DFT results

| crystal | symmetry | system | theory | volume per atom [Å³/atom] | measured |
|---|---|---|---|---|---|
| Sr2Ta2O7 | Cmcm | at 15 GPa | SevenNet-0+D3(BJ) (machine-learned potential) | 12.6 | Sr2Ta2O7 (Cmc21) at ambient pressure: volume = 13.84 Å³/atom (diffraction) |
| monoclinic Pb5 Se3 Te2 | C2/m | - | DFT-PBEsol | 30.3 | - |